Calculated properties

ZnAl2O4 spinel (Fd-3m) by r²SCAN+D4 (remark: the highest polar mode's) => zone-center TO phonon frequency 664 cm-1
phenakite-type Li2MoO4 by r²SCANh => lattice constant a 14.283 angstrom, c-axis lattice parameter 9.517 angstrom; vs experiment: a = 14.33, c = 9.584 Å
Cs2NaBiCl6 (Fm-3m) by PBE => formation energy from the elements -1.66 eV per atom
tetragonal zircon BiVO4 (I41/amd) by LAK => elastic constant C33 271 GPa, elastic constant C44 36.7 GPa, elastic constant C66 9.1 GPa
M-fergusonite SmNbO4 by revPBE+D3 => electronic part of the relative permittivity (εel) 4.74
CsHoZnTe3 (Cmcm), geometry: r2SCAN-rVV10 by HSE06 (remark: 4f levels left out) => theoretical direct band gap 2.10 eV; vs experiment: band gap 2.12 eV (orthorhombic, approximate)
chalcostibite CuSbS2 by HSEsol => theoretical direct band gap 1.70 eV; vs experiment: smallest direct gap 1.6 eV (300 K, optical absorption)
α-LiFePO4 by HSEsol => theoretical direct band gap 3.99 eV
BiTeI (P3m1), geometry: r2SCAN-rVV10 by r²SCAN+rVV10 with independent particles and G0W0's gap, where absorption reaches 1 per μm => theoretical opt. band gap 1.93 eV; vs experiment: optical gap 0.46 eV (E parallel to c, possibly direct transition)
wurtzite AlN, using the r²SCAN-relaxed structure by HISS => theoretical direct band gap 6.62 eV; vs experiment: band gap 6.2 eV (2H, 300 K)
Ca4LaO(BO3)3 (Cm) by HSEsol => theoretical direct band gap 5.99 eV
NbPt3 (P21/m) by BEEF-vdW => formation energy from the elements -0.64 eV per atom
BaYb2CuO5 (Pnma) by LDA => formation energy from the elements -2.74 eV per atom
B2 IrAl by r²SCANh => lattice constant a 2.984 angstrom; vs experiment: a = 2.988 Å (polycrystal, X-ray diffraction)
WCl6 (R-3) by vdW-DF-cx => lattice constant a 6.128 angstrom, c-axis lattice parameter 16.857 angstrom; vs experiment: a = 6.1, c = 16.71 Å (α)
delafossite LaCuO2 by LDA => formation energy from the elements -2.50 eV per atom
rock-salt SmTe (Fm-3m), 4f electrons not frozen in the core by PBE => elastic constant C33 97.5 GPa, elastic constant C44 15.0 GPa, elastic constant C66 15.0 GPa
Co2MnGe (Fm-3m) by r²SCAN+rVV10 => formation energy from the elements -0.30 eV per atom; vs experiment: formation enthalpy -0.3275 eV/atom (powder, 298 K, high-temperature direct synthesis calorimetry)
YAlO3 perovskite by RPBE (remark: of the electrons alone, at long wavelengths) => index of refraction 2.03, birefringence 0.0352; vs experiment: refractive index 1.95 (298 K, Ce-activated), size of the birefringence 0.017 (single crystal, at 589 nm)
Bi2Hg3S2Cl8 (C2/m), on the r2SCAN+rVV10 structure by r²SCAN0 => theoretical band-gap energy 4.99 eV; vs experiment: band gap 3.26 eV (optical measurement)
distorted-rutile NbO2 (I41/a) by r²SCAN0 => elastic constant C33 437 GPa, elastic constant C44 100 GPa, elastic constant C66 62.2 GPa; vs experiment: C33 388 GPa (low-temperature phase (distorted rutile), single crystal, low temperature), C44 94 GPa (single crystal, 293 K), C66 57 GPa (low-temperature phase (distorted rutile), single crystal, low temperature)
tetragonal PbWO4, using the r²SCAN-relaxed structure by an optimally tuned hybrid with spin-orbit coupling => theoretical direct band gap 4.80 eV; vs experiment: band gap 3.9 eV (scheelite)
wurtzite ZnS (P63mc) by revTPSS => formation energy from the elements -0.72 eV per atom; vs experiment: ZnS (phase not stated): formation enthalpy -205.98 kJ/mol (298.15 K)
C15 TaV2 by HSE06+D3 => formation energy from the elements -0.15 eV per atom
CsCl-type CsI (Pm-3m) by PBEsol => highest vibrational frequency at Γ including longitudinal-transverse optical splitting 86.7 cm-1, LO(Γ) frequency 86.7 cm-1; vs experiment: zone-centre LO phonon 91 cm⁻¹ (CsCl type)
Ti2SnC MAX phase by MS2 => formation energy from the elements -0.77 eV per atom
CsGdZnTe3 (Cmcm) by vdW-DF-cx => formation energy from the elements -1.11 eV per atom
RbTi2(PO4)3 (R-3c) by MS2 => elastic constant C33 236 GPa, elastic constant C44 85.1 GPa, elastic constant C66 54.2 GPa
tetragonal NaBH4 (P42/nmc) by optB86b-vdW => formation energy from the elements -0.35 eV per atom; vs experiment: NaBH4 (Fm-3m): formation enthalpy -188.6 kJ/mol, or -0.3258 eV/atom (298 K)
YGG (Y3Ga5O12), using the r²SCAN-relaxed structure by an optimally tuned hybrid with spin-orbit coupling => theoretical band-gap energy 6.24 eV; vs experiment: optical gap 5.93 eV (8 K, host exciton peak)
skutterudite CeFe4P12 by r²SCAN+D3 => formation energy from the elements -0.66 eV per atom
CeRh3 (Pm-3m) by rev-vdW-DF2 => magnetization M 0.00 μB/atom